## zinc-blende BP (F-43m)
PBE+D4 results
remark: without LO-TO splitting
top zone-centre optical mode: 823 cm-1
expt.: highest zone-centre phonon = 794 cm⁻¹ (zinc blende, 300 K, Raman scattering)

## SnGeO4 (Cmmm), at 5 GPa
rev-vdW-DF2 results
remark: without LO-TO splitting
top zone-centre optical mode: 759 cm-1

## ordered AlP$_{0.5}$Sb$_{0.5}$ (P3m1, #156)
MACE-MPA-0 (machine-learned potential) results
remark: without LO-TO splitting
top zone-centre optical mode: 394 cm-1

## PtTiS$_4$ (P2/m, #10)
PBE+D3(BJ) results
remark: without LO-TO splitting
top zone-centre optical mode: 341 cm-1

## GaYN$_2$ (I4$_1$/amd, #141), keeping the YScN$_2$ lattice
PBE results
remark: without LO-TO splitting
top zone-centre optical mode: 460 cm-1

## 2H-WSSe, +1.5% [1$\bar{1}$00]/[11$\bar{2}$0] shear strain
PET-MAD-S 1.6+D3(BJ) (machine-learned potential) results
remark: without LO-TO splitting
top zone-centre optical mode: 414 cm-1
expt.: WSSe (Janus 2H-type monolayer, P3m1): highest zone-centre phonon = 420 cm⁻¹ (monolayer, 298 K, Raman)

## Si$_3$Ge$_2$Sn (P3m1, #156)
LDA results
remark: without LO-TO splitting
top zone-centre optical mode: 474 cm-1

## BiNbLi$_2$O$_6$ (R3, #146)
PET-OMAD-S+D3(BJ) (machine-learned potential) results
remark: without LO-TO splitting
top zone-centre optical mode: 714 cm-1

## MoSSe (P-3m1), +1.5% uniaxial strain along [0001]
PBE+D3(BJ) results
remark: without LO-TO splitting
top zone-centre optical mode: 439 cm-1
expt.: MoSSe (Janus 2H-type monolayer, P3m1): highest zone-centre phonon = 444 cm⁻¹ (monolayer, 10 K, Raman)

## Mn$_2$CuLiO$_4$ (P$\bar{1}$, #2)
PET-OMat-S (machine-learned potential) results
remark: without LO-TO splitting
top zone-centre optical mode: 730 cm-1

## GaSbSeTe$_2$, free-standing 2D crystal
PBE results
remark: without LO-TO splitting
top zone-centre optical mode: 250 cm-1

## vacancy-ordered double perovskite ZrCs$_2$I$_6$
PBEsol results
remark: without LO-TO splitting
top zone-centre optical mode: 180 cm-1

## rhombohedral GeTe
PBE results
remark: without LO-TO splitting
top zone-centre optical mode: 140 cm-1
expt.: highest zone-centre phonon = 123 cm⁻¹ (rhombohedral, A1 mode, Raman)

## SnGe$_4$Pb (P2$_1$, #4)
MACE-MPA-0 (machine-learned potential) results
remark: without LO-TO splitting
top zone-centre optical mode: 221 cm-1

## ScNaPBr (R3m, #160)
MACE-MPA-0 (machine-learned potential) results
remark: without LO-TO splitting
top zone-centre optical mode: 288 cm-1

## PdIrSi$_2$ (Pmn2$_1$, #31)
MACE-MPA-0 (machine-learned potential) results
remark: without LO-TO splitting
top zone-centre optical mode: 376 cm-1

## AlCsS$_2$ (Fd$\bar{3}$m, #227)
PBEsol results
remark: without LO-TO splitting
top zone-centre optical mode: 509 cm-1

## Hf$_4$Bi$_2$LiNaO$_{12}$ (Pm, #6)
MACE-MPA-0 (machine-learned potential) results
remark: without LO-TO splitting
top zone-centre optical mode: 752 cm-1

## CaHgGeSb2 (P-6m2)
PET-OMAD-S (machine-learned potential) results
remark: without LO-TO splitting
top zone-centre optical mode: 230 cm-1

## CuCo (I4$_1$/amd, #141)
EAM (force field) results
remark: without LO-TO splitting
top zone-centre optical mode: 301 cm-1

## chalcopyrite BeGeP$_2$, uniaxially strained by +3% along [001], zero transverse strain
PET-OMat-S (machine-learned potential) results
remark: without LO-TO splitting
top zone-centre optical mode: 572 cm-1

## γ′-AlNi$_3$ (Pm$\bar{3}$m, #221)
r2SCAN results
remark: without LO-TO splitting
top zone-centre optical mode: 347 cm-1

## Au$_3$RbAsI (P3m1, #156)
PET-OMat-S (machine-learned potential) results
remark: without LO-TO splitting
top zone-centre optical mode: 237 cm-1

## rock-salt BaS
r2SCAN results
remark: without LO-TO splitting
top zone-centre optical mode: 148 cm-1
expt.: highest zone-centre phonon = 150 cm⁻¹ (infrared reflection TO mode)

## Ga2Al2PAs3 (P-4m2), +0.5% biaxial strain in the (001) plane
PBEsol results
remark: without LO-TO splitting
top zone-centre optical mode: 414 cm-1

## B11 CuTi
EAM (force field) results
remark: without LO-TO splitting
top zone-centre optical mode: 267 cm-1

## AgY (Cmcm, #63)
PET-MAD-S 1.6 (machine-learned potential) results
remark: without LO-TO splitting
top zone-centre optical mode: 147 cm-1

## Mg3SnO4 (Cmmm), on the lattice of Mg3ZnO4
PBE results
remark: without LO-TO splitting
top zone-centre optical mode: 674 cm-1

## MgSiAs$_2$ (I$\bar{4}$2d, #122), keeping the MgSiP$_2$ lattice
PBEsol results
remark: without LO-TO splitting
top zone-centre optical mode: 445 cm-1

## Cd$_2$Hg$_2$S$_3$Se (P3m1, #156)
Stillinger-Weber (force field) results
remark: without LO-TO splitting
top zone-centre optical mode: 370 cm-1

## beta-erbium dihydride (Fm3̄m)
r2SCAN results
remark: without LO-TO splitting
top zone-centre optical mode: 1157 cm-1

## GaInAs2 (P3m1), on the lattice of GaInP2
PET-OMAD-S (machine-learned potential) results
remark: without LO-TO splitting
top zone-centre optical mode: 287 cm-1